Calculated properties

compound; space group; case; functional; remark; result; expt.
orthorhombic Al3NPAs; Imm2, no. 44; -; r²SCAN-L; -; volume 17.0 Å^3/atom; -
triclinic Bi3Ir4SbP4; P1, no. 1; -; HSE06; -; "direction-averaged hole mass m_h (harmonic mean) 0.363 m_0; ΔH_mix relative to IrSbP (P21/c) and IrBiP (P21/c) 6.249 meV atom⁻¹"; -
tetragonal InAgSiS4; I-4, no. 82; -; PBEsol; -; conduction-band effective mass 0.26 m_0; -
trigonal Cu2Mg2Ba3As4; P-3m1, no. 164; -; PBEsol; -; volume 25.1 Å^3/atom; -
orthorhombic Ba4P2O; Cmce, no. 64; +0.5% biaxial strain in the (001) plane; optB88-vdW; -; volume 32.2 Å^3/atom; -
rhombohedral CuBa2Si; R3m, no. 160; -; PBEsol; -; volume 34.3 Å^3/atom; -
monoclinic TiSrBaTe2Se2; P2_1, no. 4; -; PBEsol; -; volume 32.5 Å^3/atom; -
tetragonal AlAg2Pd2; I4/mmm, no. 139; -; EAM (force field); doubtful: it relaxed to a cell whose proportions differ from the given one's by over 8%; bulk modulus B_0 126 GPa; -
monoclinic Al2CuPtAg2; C2, no. 5; -; r2SCAN; -; "mean distance to the closest neighbouring atom 2.616 Å; unit cell dimension a 8.469 Å; b lattice parameter 5.316 Å; c 5.084 Å; lattice angle β of the conventional cell 126.2 deg; mean distance d_avg of the 12 nearest atoms from the Ag site 2.964 Å"; -
tetragonal InAgTe2; I-42m, no. 121; +1% biaxial strain in the (110) plane; GW (G₀W₀@r²SCAN); -; computed minimum direct band gap 1.836 eV; unstrained InAgTe2 (I-42d): smallest direct gap 1.12 eV (300 K, absorption)
MgPd5; Cmmm; +2.4% biaxial strain in the (001) plane; PET-MAD-S 1.6 (machine-learned potential); -; volume 15.2 Å^3/atom; -
cubic SnBa3Te4; Pm-3m, no. 221; -; PBEsol; -; E_form -1.34 eV atom⁻¹; -
hexagonal PtRhZr; P6_3/mmc, no. 194; -; PET-MAD-S 1.6 (machine-learned potential); -; bulk modulus B_0 176 GPa; -
HfZrN2O; I4mm; at 9 GPa; PBEsol; -; lowest optical phonon frequency at Γ (imaginary shown as negative) 121.6 cm⁻¹; -
rhombohedral ordered Sc0.5Al0.5N; R-3m, no. 166; at 8 GPa; LAK; -; volume 9.7 Å^3/atom; -
hexagonal AgYO2; P6_3/mmc, no. 194; -; LDA+U; without LO-TO splitting; highest-frequency Γ mode without LO–TO splitting 678 cm⁻¹; -
Ti5CuAl4; P4/mmm; -; EAM (force field); -; "elastic constant C44 33.44 GPa; Hill-averaged Poisson ratio 0.348; v_L (polycrystal) 5.213 km/s; v_t (polycrystal) 2.515 km/s; θ_D^el 328.4 K"; -
rhombohedral CuLiF2; R-3m, no. 166; -; mBEEF; -; E_form -2.24 eV atom⁻¹; -
rhombohedral Mg2NCl; R-3m, no. 166; -; HSE06+BSE; -; BSE refractive index at 589 nm 2.260; -
zinc-blende BeSe; F-43m, no. 216; -; PBEsol; without LO-TO splitting; highest-frequency Γ mode without LO–TO splitting 509 cm⁻¹; BeSe (F-43m): highest zone-centre phonon 501 cm⁻¹ (film, Raman scattering)
MgNiP; P4/nmm; -; PBEsol; without LO-TO splitting; highest-frequency Γ mode without LO–TO splitting 352 cm⁻¹; -
rhombohedral HgRb4P2; R-3m, no. 166; -; r2SCAN; -; E_form -0.47 eV atom⁻¹; -
tetragonal Al2In5Sb7; I-4m2, no. 119; -; HSE06; -; computed band gap 0.74 eV; -
Ag3InSb2; I4/mmm; -; HSE06; -; computed band gap 0.00 eV; -
tetragonal VGaNaO4; I-4, no. 82; -; r²SCAN+D3(BJ); -; largest local spin magnetic moment μ_spin 0.796 μB; -
cubic AlAuFeTa; F-43m, no. 216; -; PBEsol; not the ground state; magnetic moment 0.36 μ_B/atom; -
rhombohedral Zn4SnSe2Te3; R3m, no. 160; -; PBEsol; -; "theoretical density 6.087 g/cm³; mean distance to the closest neighbouring atom 2.611 Å; unit cell dimension a 4.113 Å; c 51.45 Å; mean distance d_avg of the 6 nearest atoms from the Zn site 2.858 Å"; -
stannite SnZnCu2S4; -; -; PET-OMAD-S (machine-learned potential); without LO-TO splitting; highest-frequency Γ mode without LO–TO splitting 339 cm⁻¹; SnZnCu2S4 (I-4): highest zone-centre phonon 352 cm⁻¹ (single crystal, polarised Raman scattering)
tetragonal Bi2TmSe4Br; P4/mmm, no. 123; -; PBEsol; -; E_form -0.70 eV atom⁻¹; -
trigonal ordered TaW0.5Mo0.5N2; P3m1, no. 156; -; r2SCAN; -; E_form -0.76 eV atom⁻¹; -
tetragonal ordered AlP0.25Sb0.75; I-42m, no. 121; -; LDA; without LO-TO splitting; highest-frequency Γ mode without LO–TO splitting 395 cm⁻¹; -
rhombohedral MgCaS2O8; R-3, no. 148; -; r2SCAN; -; "theoretical density 3.196 g/cm³; mean distance to the closest neighbouring atom 1.633 Å; unit cell dimension a 4.720 Å; c 20.73 Å; mean distance d_avg of the 12 nearest atoms from the Ca site 2.747 Å"; -